cubic Rn (Fm-3m), started as fcc; rVV10; atomic volume: 58.8 Å^3/atom
tetragonal scandium cobalt carbide ScCoC2 (P4/nmm); GGA-PBEsol; atomic volume: 9.8 Å^3/atom
cubic RuCu intermetallic (Pm-3m); GGA-PBEsol; atomic volume: 12.4 Å^3/atom
orthorhombic cesium mercury zinc arsenide CsHgZn3As3 (Pmm2); GGA-PBEsol; atomic volume: 23.8 Å^3/atom
rhombohedral cadmium lanthanum manganese oxide CdLa2MnO6 (R-3); HSE; atomic volume: 12.9 Å^3/atom
tetragonal silver bismuth selenide Ag3BiSe4 (I-42m); r²SCAN; atomic volume: 28.3 Å^3/atom
cinnabar (HgS) (P3221), at 0.5 GPa; DFT-LDA; atomic volume: 20.0 Å^3/atom; vs experimental value: HgS (P3221) at ambient pressure: volume 23.55 Å³/atom (diffraction)
tetragonal lanthanum gold silicide LaAu6Si2 (P4/mmm), -0.8% biaxial strain in the (001) plane; CHGNet 0.3.0 (machine-learned potential); atomic volume: 19.2 Å^3/atom
Ni3Pt4Cu (P4/mmm); HSE (remark: doubtful); atomic volume: 13.6 Å^3/atom
monoclinic Sr2GeO2Te2 (C2/m); r²SCAN; atomic volume: 23.3 Å^3/atom
cubic rubidium lead rhodium fluoride RbPbRhF6 (F-43m); GGA-PBEsol; atomic volume: 14.6 Å^3/atom
Ni3Sn-type InTi3; LAK; atomic volume: 18.8 Å^3/atom